Calculated properties

Compound	Space group	Method	Remark	Result	experiment
caesium silver indium chloride double perovskite	-	HSE06+D3	-	lattice parameter a 10.413 angstrom	a = 10.47 Å (cubic double perovskite (elpasolite), 300 K, powder XRD)
Cu₂PbO₂	C2/c	r2SCANh	-	lattice parameter a 8.156 angstrom; unit-cell parameter b 8.371 angstrom; lattice parameter c 5.979 angstrom; angle between the a and c axes 132.43 °	a = 8.223, b = 8.289, c = 6.015 Å (diffraction, on the paper's own axes)
potassium metaniobate	Pm3̄m	optB88-vdW	-	lattice parameter a 4.015 angstrom	a = 4.02 Å (perovskite, cubic perovskite cell)
InSb₂S₄Cl	C2/m	rev-vdW-DF2	-	lattice parameter a 19.911 angstrom; unit-cell parameter b 3.879 angstrom; lattice parameter c 11.472 angstrom; angle between the a and c axes 118.41 °	a = 19.877, b = 3.852, c = 11.484 Å (293 K, X-ray diffraction, on the paper's own axes)
orthorhombic LaInO3	Pnma	PBE	-	lattice parameter a 6.007 angstrom; unit-cell parameter b 8.346 angstrom; lattice parameter c 5.771 angstrom	a = 5.932, b = 8.214, c = 5.718 Å (powder XRD, on the paper's own axes)
B1 lead monosulfide	-	vdW-DF-cx	-	lattice parameter a 5.916 angstrom	a = 5.94 Å (cubic)
beta-palladium monohydride	-	r2SCAN+D3	-	lattice parameter a 4.077 angstrom	a = 4.02 Å (diffraction)
orthorhombic zinc monoarsenide	-	HSEsol	-	lattice parameter a 5.609 angstrom; unit-cell parameter b 7.218 angstrom; lattice parameter c 7.514 angstrom	a = 5.673, b = 7.275, c = 7.557 Å (300 K, diffraction, on the paper's own axes)
rhombohedral BiFeO3	R3c	PBE+U	-	lattice parameter a 5.636 angstrom; lattice parameter c 14.127 angstrom	a = 5.564, c = 13.835 Å (296 K, diffraction)
IrSe2	Pnma	r2SCAN	-	lattice parameter a 21.156 angstrom; unit-cell parameter b 3.764 angstrom; lattice parameter c 5.983 angstrom	a = 20.94, b = 3.74, c = 5.93 Å (diffraction, on the paper's own axes)
FeSO4	Pnma	revPBE+D3	D3 may have made this false	lattice parameter a 8.775 angstrom; unit-cell parameter b 6.803 angstrom; lattice parameter c 4.822 angstrom	a = 8.704, b = 6.801, c = 4.787 Å (293 K, diffraction, on the paper's own axes)
alpha-chromium sesquioxide	-	revPBE+D3	-	lattice parameter a 4.917 angstrom; lattice parameter c 13.740 angstrom	a = 4.954, c = 13.584 Å (hexagonal)